First-principles data

Formula, Space group, System, lab value, Functional, Remark, Result
CsKRbBiF6, #146, -, -, r²SCAN+D3(BJ)-ATM, doubtful, hole mass (harmonic mean over directions) 3.162 m_e
Pd3Cu, #47, -, -, GGA-PBEsol, -, bulk modulus 194 GPa
Zn4SeSPo2, #82, +1% [110] uniaxial strain, -, PET-MAD-S 1.6 (machine-learned potential), -, volume 25.9 Å³/atom
La3In2Ga, #164, -, -, r²SCAN, -, formation energy -0.62 eV/atom
HfTaAl2, Cmmm, -, -, SCAN, -, volume 17.2 Å³/atom
Li2RaGeSe4, I-42m, +1.6% biaxial strain in the (001) plane, -, LDA+SOC, -, calculated band gap 1.38 eV
InVO4, I41/a, -, InVO4 (Cmcm): volume 13.53 Å³/atom (diffraction), optB86b-vdW, -, volume 11.1 Å³/atom
Ge3SSe2, #15, -, -, GGA-PBEsol, -, volume 20.7 Å³/atom
ZrSnSe4, #10, -, -, rVV10, without LO-TO splitting, highest zone-center phonon 227 cm-1
Mn2InGa2, Cmmm, -, -, r²SCAN, not the ground state; doubtful; without LO-TO splitting, highest zone-center phonon 234 cm-1
Hg2MoWO8, #5, -, -, GGA-PBEsol, -, formation energy -1.54 eV/atom
Hf2W3Mn, R-3m, on the lattice of Hf2Cr3Mn, -, MACE-MPA-0 (machine-learned potential), without LO-TO splitting, highest zone-center phonon 329 cm-1
BaNb2O6, #12, "-2.4% strain along the [001] axis, no transverse cell relaxation", -, GGA-PBEsol, -, lowest optical phonon at the zone centre (negative if imaginary) 80.22 cm⁻¹
HgAlSBr, #156, -, -, PET-OMat-S+D3(BJ) (machine-learned potential), -, volume 27.1 Å³/atom
BaMg2As2O8, #148, at a pressure of 6 GPa, -, r²SCAN+D4, -, static dielectric constant 8.0
MgGa2SiN4, #121, "(001) biaxial strain, ε = -1.5%", -, PET-MAD-S 1.6 (machine-learned potential), -, mean lattice thermal conductivity at 300 K 92.61 W/(m K); lattice thermal conductivity across the c axis at 300 K 95.00 W/(m K); lattice thermal conductivity along the c axis at 300 K 87.84 W/(m K); mean lattice thermal conductivity at 300 K with a single isotope of each element 99.83 W/(m K)
Rb3LuBrCl5, P1, -, -, HSE, -, formation energy -2.22 eV/atom
CdPdAu6, #139, -, -, HSE, -, density of states within about 0.2 eV of the Fermi level 0.286 states/eV per atom
half-Heusler TiPtGe, F-43m, +0.75% uniaxial strain along [110], -, GGA-PBEsol, without LO-TO splitting, highest zone-center phonon 247 cm-1
Ti3CoRh2, P4/mmm, -, -, GGA-PBEsol, -, density of states within about 0.4 eV of the Fermi level 1.127 states/eV per atom; largest spin moment on one atom 0.636 μB
LiAg3Ge2O6, #4, -, -, GGA-PBEsol, -, formation energy -1.12 eV/atom
Zn4SSe2Te, #160, -, -, GGA-PBEsol, -, bulk modulus 62 GPa
CsKPt3Se4, #42, -, -, revTPSS, -, hole mass (harmonic mean over directions) 1.045 m_e
Ga2GeSe, #122, -, -, r²SCAN, -, volume 23.8 Å³/atom
TaWRu4Pt2, #139, -, -, GGA-PBEsol, -, lowest optical phonon at the zone centre (negative if imaginary) 54.13 cm⁻¹
Sr2SiO4, #139, -, "Sr2SiO4 (P21/c): refractive index 1.732 (at 589 nm, middle principal value, immersion)", AM05, -, lowest optical phonon at the zone centre (negative if imaginary) 144.0 cm⁻¹; mean electronic relative permittivity 3.816; long-wavelength refractive index (mean over directions) 1.953; birefringence (extraordinary less ordinary index) -0.015
GeP2, #205, at a pressure of 16 GPa, -, r²SCAN, -, lowest optical phonon at the zone centre (negative if imaginary) 105.4 cm⁻¹
InGa3Al2P6, #156, -, -, BLYP, -, volume 22.8 Å³/atom
Hf2Te, I4/mmm, on the lattice of Ti2Te, -, DFT-LDA, -, density of states within about 0.2 eV of the Fermi level 0.655 states/eV per atom; mean Fermi velocity 5.412 10⁵ m/s
AgZrZn2, Amm2, -, -, DFT-LDA, -, density of states within about 0.2 eV of the Fermi level 0.486 states/eV per atom; mean Fermi velocity 4.998 10⁵ m/s
BaLa2Cu, #99, -, -, PET-MAD-S 1.6 (machine-learned potential), -, lowest optical phonon at the zone centre (negative if imaginary) 40.47 cm⁻¹
AgInSe2, #156, -, AgInSe2 (I-42d): formation enthalpy -241.8 kJ/mol, GGA-PBEsol, -, formation energy -0.29 eV/atom